Calculated properties

rigid-ion Morse (force field) gives ZnSnO3 [Pnc2] a cell volume per atom of 11 Å^3/atom. r²SCAN gives LaY₃LuP₅ [Cm] a cell volume per atom of 24 Å^3/atom. DFT-LDA predicts that antifluorite rubidium monoxide has a cell volume per atom of 23 Å^3/atom. Experimentally, it has a volume of 25.52 Å³/atom (diffraction). vdW-DF-cx predicts that rutile-type chromium dioxide has a cell volume per atom of 9 Å^3/atom. In experiments on CrO2 (P42/mnm), the volume is 9.50 Å³/atom (diffraction).